Calculated properties

With r2SCAN+D4, we obtain for AgBC4As4 (P-43m) a mean atomic volume of 30.2 Å³ per atom.
Calculations on HfZrC2 (P4/mmm) with r²SCAN yield a mean atomic volume of 12.8 Å³ per atom.
Calculations on Ta3MoC4 (I4/mmm) with r²SCAN yield a mean atomic volume of 10.9 Å³ per atom.
Calculations on YPd2Al3 (P6/mmm) with r2SCAN+D3(BJ) yield a mean atomic volume of 17.2 Å³ per atom.
Calculations on ScRhSn (Pnma) with r²SCAN yield a mean atomic volume of 19.4 Å³ per atom.
With r²SCAN, we obtain for VNi (P4/mmm) (-1% uniaxial strain along [001]) a mean atomic volume of 11.6 Å³ per atom.
Calculations on Mg3CuZn2CdSi2 (Amm2) with GGA-PBEsol yield a mean atomic volume of 17.0 Å³ per atom.
With BLYP+D3, we obtain for K3Rb3H4Cl2 (C2) a mean atomic volume of 30.4 Å³ per atom.
Calculations on La4OsRhFe2Si8 (Cm) (+1.5% biaxial strain in the (001) plane) with GGA-PBEsol yield a mean atomic volume of 18.4 Å³ per atom.
Calculations on C13H16Ru (P-1) (at 2 GPa) with rVV10 yield a mean atomic volume of 7.6 Å³ per atom. Experimentally, C13H16Ru (P-1) at ambient pressure has a volume of 8.54 Å³/atom (100 K, diffraction).
With GGA-PBEsol, we obtain for Sc2Al (P63/mmc) (+1% biaxial strain in the (10-10) plane) a mean atomic volume of 21.0 Å³ per atom.
With r²SCAN, we obtain for CsTlTcFCl5 (P42mc) a mean atomic volume of 27.3 Å³ per atom.
Calculations on Ru4Ir5 (I4/mmm) with GAM yield a mean atomic volume of 14.0 Å³ per atom.
With GGA-PBEsol, we obtain for RuCo2NiAl4 (P4/mmm) (+2.4% biaxial strain in the (100) plane) a mean atomic volume of 12.3 Å³ per atom.
Calculations on Au7AgCoSn3 (Imm2) with PET-OMat-S (machine-learned potential) yield a mean atomic volume of 18.8 Å³ per atom.
Calculations on TiPdTe4 (Cm) with r2SCAN+rVV10 yield a mean atomic volume of 26.7 Å³ per atom.
With HSE06+D3, we obtain for TeSO4 (C2/c) (at 4 GPa) a mean atomic volume of 15.8 Å³ per atom.
Calculations on Nb3TaTi4 (P4/mmm) with r²SCAN yield a mean atomic volume of 17.3 Å³ per atom.
With r²SCAN, we obtain for PbBi2Ta2O9 (I4/mmm) a mean atomic volume of 13.6 Å³ per atom.
With vdW-DF3-opt2, we obtain for AuCu5P (P4/mmm) a mean atomic volume of 13.2 Å³ per atom.
Calculations on CaRuN3 (Cmcm) with r²SCAN yield a mean atomic volume of 13.7 Å³ per atom.
Calculations on MgFe2O3 (Immm) with MACE-MPA-0 (machine-learned potential) yield a mean atomic volume of 10.6 Å³ per atom.
With r²SCAN, we obtain for NiCuAl4 (P3m1) (-3% biaxial strain in the (10-10) plane) a mean atomic volume of 13.3 Å³ per atom.
Calculations on ScInS2 (R3m) (at 1 GPa) with GGA-PBEsol yield a mean atomic volume of 21.1 Å³ per atom.
With r²SCAN, we obtain for Mg2ZrTiNi4Bi4 (I-4) a mean atomic volume of 19.5 Å³ per atom.
With r2SCAN+D3(BJ), we obtain for C22H12N2O2S (P-1) (at 4 GPa) (remark: doubtful: the cell isn't fully relaxed) a mean atomic volume of 8.3 Å³ per atom. Experiment gives C22H12N2O2S (P-1) at ambient pressure a volume of 10.21 Å³/atom (173 K, diffraction).
With r²SCAN, we obtain for ReO3-type WO3 (at 5 GPa) a mean atomic volume of 13.5 Å³ per atom. Experimentally, WO3 (P21/c) at ambient pressure has a volume of 13.22 Å³/atom (diffraction).
With r²SCAN, we obtain for ZnMgSe2 (Cm) (Pm order) a mean atomic volume of 24.5 Å³ per atom.
With rMS-RPBEl, we obtain for rock-salt SnSe (Fm-3m) (+2.25% biaxial strain in the (111) plane) a mean atomic volume of 28.0 Å³ per atom. When unstrained SnSe (Fm-3m) is measured, the volume is 27.27 Å³/atom (diffraction).
Calculations on pyrite-type MnTe2 (Pa-3) with r2SCAN+rVV10 yield a mean atomic volume of 28.1 Å³ per atom. Measurements on it find a volume of 27.89 Å³/atom (diffraction).
With CHGNet 0.3.0 (machine-learned potential), we obtain for LiCd2GaS4 (I-4) (+3% biaxial strain in the (001) plane) a mean atomic volume of 23.5 Å³ per atom.
With GGA-PBEsol, we obtain for Ge6S2SeTe3 (C2/m) a mean atomic volume of 22.6 Å³ per atom.